Benchmark for SrCu2As2 (I4/mmm)

Lattice constant c
- lab: 10.2 Å (ThCr2Si2-type tetragonal, 300 K, powder XRD)
- calculated, DFT (r2SCAN): 10.84 Å
- calculated, DFT-PBEsol: 10.78 Å

Lattice constant a
- lab: 4.272 Å (ThCr2Si2-type tetragonal, 300 K, powder XRD)
- calculated, DFT (r2SCAN): 4.188 Å
- calculated, DFT-PBEsol: 4.142 Å

Band gap
- lab: 0 eV (metallic, no gap)
- calculated, DFT-PBEsol: 0.00 eV
- calculated, HSEsol: 0.00 eV
- calculated, r²SCAN+rVV10: 0.00 eV
- calculated, LAK: 0.00 eV
- calculated, r²SCANh: 0.00 eV
- calculated, DFT (r2SCAN): 0.00 eV
- calculated, DFT (LDA): 0.00 eV
- calculated, revPBE: 0.00 eV
- calculated, RPBE: 0.00 eV
- calculated, DFT-PBE: 0.00 eV
- calculated, hybrid DFT (HSE06): 0.00 eV
- calculated, HSE06 with spin-orbit coupling: 0.00 eV